DFT results

formula	symmetry	theory	result	lab value
zirconium dodecaboride	Fm-3m	DFT-HSE06	orientation-averaged shear modulus G 220 GPa; Young's modulus (isotropic average) 508 GPa; isotropic Poisson's ratio 0.156; stiffness matrix element C11 460 GPa; stiffness matrix element C12 139 GPa; stiffness matrix element C13 139 GPa	C11 443 GPa (low-temperature measurement), C12 129 GPa (low-temperature measurement)
platinum	-	vdW-DF-cx	orientation-averaged shear modulus G 60.9 GPa; Young's modulus (isotropic average) 170 GPa; isotropic Poisson's ratio 0.399; stiffness matrix element C11 346 GPa; stiffness matrix element C12 250 GPa; stiffness matrix element C13 250 GPa	shear modulus 61 GPa (fcc), Young's modulus 172 GPa (fcc), Poisson's ratio 0.39 (298 K, annealed), C11 347 GPa (cubic, single crystal, 298 K), C12 251 GPa (cubic, single crystal, 298 K)
zircon-type yttrium chromate(V)	-	PBE0	orientation-averaged shear modulus G 51.6 GPa; Young's modulus (isotropic average) 137 GPa; isotropic Poisson's ratio 0.330; stiffness matrix element C11 221 GPa; stiffness matrix element C12 57.5 GPa; stiffness matrix element C13 89.4 GPa	-
CaCu5-type lanthanum pentanickel	-	DFT-r2SCAN	orientation-averaged shear modulus G 62.4 GPa; isotropic Poisson's ratio 0.315; stiffness matrix element C11 217 GPa; stiffness matrix element C12 116 GPa; stiffness matrix element C13 96.5 GPa; stiffness matrix element C33 282 GPa	shear modulus 55.5 GPa (single crystal), Poisson's ratio 0.31 (ultrasound), C11 190 GPa (hexagonal), C12 96.9 GPa (hexagonal), C13 84.8 GPa (hexagonal), C33 230 GPa (hexagonal)
benitoite (TiBaSi<sub>3</sub>O<sub>9</sub>)	-	DFT-PBE	orientation-averaged shear modulus G 56.2 GPa; Young's modulus (isotropic average) 144 GPa; isotropic Poisson's ratio 0.278; stiffness matrix element C11 176 GPa; stiffness matrix element C12 61.1 GPa; stiffness matrix element C13 74.0 GPa	-
alpha-molybdenum disilicide	I4/mmm	SCAN	orientation-averaged shear modulus G 190 GPa; Young's modulus (isotropic average) 441 GPa; isotropic Poisson's ratio 0.164; stiffness matrix element C11 426 GPa; stiffness matrix element C12 111 GPa; stiffness matrix element C13 92.9 GPa	shear modulus 166.5 GPa (tetragonal, about 96% dense, 6.041 g/cc), Young's modulus 407 GPa, Poisson's ratio 0.15 (single crystal, ultrasonic pulse echo at room temperature), C11 417 GPa, C12 104.2 GPa, C13 83.8 GPa
germanium	-	HSE06+D3	orientation-averaged shear modulus G 58.5 GPa; Young's modulus (isotropic average) 141 GPa; isotropic Poisson's ratio 0.202; stiffness matrix element C11 135 GPa; stiffness matrix element C12 50.5 GPa; stiffness matrix element C13 50.5 GPa	shear modulus 56.4 GPa (isotropic-solid value), Young's modulus 130 GPa, Poisson's ratio 0.278 (close to -s12/s11, cube-axis value), C11 128.5 GPa (single crystal, 298 K, adiabatic), C12 48.3 GPa (single crystal, 300 K)
CeSn3	Pm-3m	AM05	orientation-averaged shear modulus G 38.4 GPa; Young's modulus (isotropic average) 97.5 GPa; isotropic Poisson's ratio 0.269; stiffness matrix element C11 107 GPa; stiffness matrix element C12 51.9 GPa; stiffness matrix element C13 51.9 GPa	Young's modulus 69 GPa (nanoindentation), C11 81 GPa
alpha-PbAlO<sub>4</sub>B	-	rev-vdW-DF2	orientation-averaged shear modulus G 49.5 GPa; Young's modulus (isotropic average) 124 GPa; isotropic Poisson's ratio 0.252; stiffness matrix element C11 84.5 GPa; stiffness matrix element C12 34.7 GPa; stiffness matrix element C13 86.3 GPa	-
iron orthotitanate	Imma	vdW-DF3-opt2	orientation-averaged shear modulus G 44.8 GPa; Young's modulus (isotropic average) 124 GPa; isotropic Poisson's ratio 0.379	-
normal spinel magnesium aluminate	-	rVV10	orientation-averaged shear modulus G 97.7 GPa; Young's modulus (isotropic average) 248 GPa; isotropic Poisson's ratio 0.271; stiffness matrix element C11 256 GPa; stiffness matrix element C12 143 GPa; stiffness matrix element C13 143 GPa	shear modulus 108 GPa, Young's modulus 273 GPa (ceramic), Poisson's ratio 0.268 (cubic, polycrystal, 293 K), C11 279 GPa (spinel, single crystal, 298 K), C12 155 GPa (single crystal)
LiCAF	P-31c	DFT-HSE06	orientation-averaged shear modulus G 38.0 GPa; Young's modulus (isotropic average) 96.7 GPa; isotropic Poisson's ratio 0.272; stiffness matrix element C11 119 GPa; stiffness matrix element C12 42.5 GPa; stiffness matrix element C13 50.5 GPa	Young's modulus 110 GPa (single crystal)
ZrW2O8	P213	SCAN	orientation-averaged shear modulus G 31.9 GPa; Young's modulus (isotropic average) 86.5 GPa; isotropic Poisson's ratio 0.356; stiffness matrix element C11 152 GPa; stiffness matrix element C12 74.0 GPa; stiffness matrix element C13 74.0 GPa	C11 161.8 GPa (0 K, resonant ultrasound), C12 75.5 GPa (0 K, resonant ultrasound)
chalcopyrite zinc germanium arsenide	-	r²SCAN+D3	orientation-averaged shear modulus G 44.8 GPa; Young's modulus (isotropic average) 112 GPa; isotropic Poisson's ratio 0.245; stiffness matrix element C11 114 GPa; stiffness matrix element C12 51.8 GPa; stiffness matrix element C13 52.9 GPa	-
NaCl-type lanthanum monotelluride	-	rVV10	orientation-averaged shear modulus G 21.0 GPa; Young's modulus (isotropic average) 55.8 GPa; isotropic Poisson's ratio 0.331; stiffness matrix element C11 139 GPa; stiffness matrix element C12 13.1 GPa; stiffness matrix element C13 13.1 GPa	-
manganese aluminate spinel	-	vdW-DF2	orientation-averaged shear modulus G 76.9 GPa; Young's modulus (isotropic average) 201 GPa; isotropic Poisson's ratio 0.304; stiffness matrix element C11 244 GPa; stiffness matrix element C12 134 GPa; stiffness matrix element C13 134 GPa	shear modulus 88.7 GPa (single crystal, Brillouin scattering), C11 271.3 GPa (single crystal, Brillouin scattering), C12 164.8 GPa (single crystal, Brillouin scattering)